HSE06 hybrid DFT predicts that a substitutional nitrogen impurity at the carbon site (site 2 of 6) in ZrSiC₂ [P3m1, trigonal] (1/24 substitution) has a calculated widest gap near the Fermi level of 1.242 eV, a calculated gap between filled and empty levels of 0.000 eV and a largest spin moment on one atom of 0.058 μB.
DFT (PBEsol) gives ordered Hf₀.₅Ti₀.₅Si [Pmc2₁, orthorhombic] a density of states within about 0.4 eV of the Fermi level of 0.351 states/eV per atom.
PET-MAD-S 1.6 (machine-learned potential) gives anti-Ruddlesden–Popper Ca₄As₂O a volume of 22.6 Å³/atom.
HSE06@PBE gives the (1 0 0) surface of θ-Al₂O₃ (17.2 Å slab) an electron affinity of 2.01 eV. As measured, Al2O3 (amorphous) has an electron affinity of 3 eV.
r2SCAN meta-GGA gives the (112̄0) surface of ordered InP₀.₅As₀.₅ [R3m, rhombohedral] (8.5 Å slab) a surface energy of 0.62 J/m2.
optB86b-vdW gives WMo₂S₃Se₃ [Cm, monoclinic] a hole mass (harmonic mean over directions) of 0.758 m_e.
HSE06@PBE predicts that the (112̄0) surface of MgZn₂Te₃ [P3m1, trigonal] (8.7 Å slab) has an electron affinity of 3.10 eV.
PET-MAD-S 1.6 (machine-learned potential) predicts that a neutral missing titanium atom in ordered TiTa₀.₅Nb₀.₅Al₆ [Pmmm, orthorhombic] (32-atom host supercell, chemical potentials taken from the elemental phases) has a formation energy of 3.07 eV.
PBE+D3(BJ) gives Pt₃Se₄S₂ [R3, rhombohedral] a density of states within about 0.4 eV of the Fermi level of 0.217 states/eV per atom.
DFT (PBE) predicts that the (1 0 0) surface of ordered Cs₀.₅Li₀.₅Br [P4/nmm, tetragonal] (7.8 Å slab) has a surface energy of 0.15 J/m2.
HSE06@PBE gives Zn4Se3S [Cm] a calculated band gap of 2.53 eV.
DFT-LDA gives the (0 0 1) surface of Ru₂Rh [C2/c, monoclinic] (4.2 Å slab) a surface energy of 2.90 J/m2.
AM05 predicts that a neutral missing rhodium atom in RhAl₅ [Amm2, orthorhombic] (supercell size: 36 atoms, chemical potential limit: Rh-rich) (remark: doubtful: it includes the strain energy of another functional's geometry) has a formation energy of 2.82 eV.
r2SCAN meta-GGA gives Hf5Zr2NbN8 [Pm] a density of states within about 0.4 eV of the Fermi level of 0.288 states/eV per atom.
PBE+D3 predicts that a neutral missing antimony atom (next to 1 S and 5 Te) in a sheet of ordered Sb₂S₁.₅Te₁.₅ (20-atom host supercell, chemical potentials taken from the elemental phases) (remark: doubtful: it includes the strain energy of another functional's geometry) has a formation energy of 1.03 eV.
DFT (PBEsol) predicts that pyrite PdSe₂ has a volume of 19.4 Å³/atom. In experiments on PdSe2 (Pbca), the volume is 21.20 Å³/atom (diffraction).
DFT (PBEsol) gives the (112̄0) surface of RuIr [P6̄m2, hexagonal] (4.1 Å slab) a surface energy of 3.56 J/m2.
DFT (PBEsol) predicts that a neutral Zn interstitial in NaZnAs [P4/nmm] (24-atom cell, from the pure elements) has a formation energy of 2.17 eV.
rev-vdW-DF2 predicts that a 2D form of BiSbSe₃ [R3m, rhombohedral] (3L) (remark: doubtful) has an ionization energy of 5.52 eV.
revTPSS predicts that the (1 1 0) surface of YScInN₃ [I4mm, tetragonal] (9.4 Å slab) (remark: doubtful: it includes the strain energy of another functional's geometry) has a surface energy of 0.98 J/m2.
r2SCAN+rVV10 gives the (1 0 0) surface of orthorhombic RuB₂ (5.7 Å slab) a work function of 5.12 eV.
DFT (PBE) predicts that Y₂Ru₃Ni [R3̄m, rhombohedral] has a density of states within about 0.4 eV of the Fermi level of 0.860 states/eV per atom.
DFT (PBE) predicts that the (112̄0) surface of In [R3̄m, rhombohedral] (9.0 Å slab) has a calculated band gap of 0.00 eV. Measurements on bulk In (phase not stated) find a band gap of 0 eV (a metal, no gap).
r2SCAN meta-GGA predicts that CrReO4 [P-43m] has a volume of 14.0 Å³/atom. In the lab, CrReO4 (C2/m) shows a volume of 10.23 Å³/atom (diffraction).